Computed values

PBEsol predicts that TiC [P63mc] has a mean atomic volume of 11.5 A^3/atom. Experiment gives TiC (Fm-3m) a volume of 10.13 Å³/atom (diffraction). MS2 predicts that monoclinic ordered SrHf0.5Ti0.5O3 [C2/m, No. 12] has a mean atomic volume of 12.8 A^3/atom.